Calculated properties

DFT (PBEsol) run on LaAg2 (Fd-3m) finished: cell volume per atom = 22.1 Å³/atom
PET-OMat-S (machine-learned potential) run on Hg4SeSTe2 (Pm) finished: cell volume per atom = 32.9 Å³/atom
DFT (PBE) run on hcp nickel (No. 194) finished: cell volume per atom = 10.9 Å³/atom [measured: Ni (Fm-3m): volume = 10.94 Å³/atom (293 K, diffraction)]
DFT (PBE) run on naquite (iron monosilicide) finished: cell volume per atom = 11.0 Å³/atom
SevenNet-l3i5 (machine-learned potential) run on Pb3Sn2Si3 (No. 6) finished: cell volume per atom = 33.0 Å³/atom
vdW-DF-cx run on InNa5Se2S2 (No. 4) finished: cell volume per atom = 25.2 Å³/atom
rigid-ion Morse (force field) run on Ruddlesden-Popper Sr2ZrO4 (I4/mmm) finished: cell volume per atom = 15.8 Å³/atom
DFT (r2SCAN) run on WNb2Ta3C6 (No. 189) finished: cell volume per atom = 11.4 Å³/atom
r2SCAN+rVV10 run on CdMg2ZnS3Se (Cm) finished: cell volume per atom = 23.1 Å³/atom
AM05 run on InGaO3 (No. 8) (remark: doubtful: this method may have relaxed the cell to another structure than the given one) finished: cell volume per atom = 12.1 Å³/atom [measured: InGaO3 (P63/mmc): volume = 11.42 Å³/atom (diffraction)]
DFT-LDA run on Ag2Mg (No. 227) finished: cell volume per atom = 18.1 Å³/atom
DFT (PBE) run on Mn2HfTa3Sb2 (No. 6) finished: cell volume per atom = 17.6 Å³/atom
DFT (PBEsol) run on ZrHf3Zn4O12 (No. 146) finished: cell volume per atom = 11.5 Å³/atom
PET-OMat-S (machine-learned potential) run on PdCo2Fe3 (No. 123) finished: cell volume per atom = 12.3 Å³/atom
DFT (PBEsol) run on elemental silicon finished: cell volume per atom = 20.0 Å³/atom [measured: volume = 20.02 Å³/atom (298 K, diffraction)]
DFT (PBEsol) run on AlY3O6 (No. 36) finished: cell volume per atom = 12.8 Å³/atom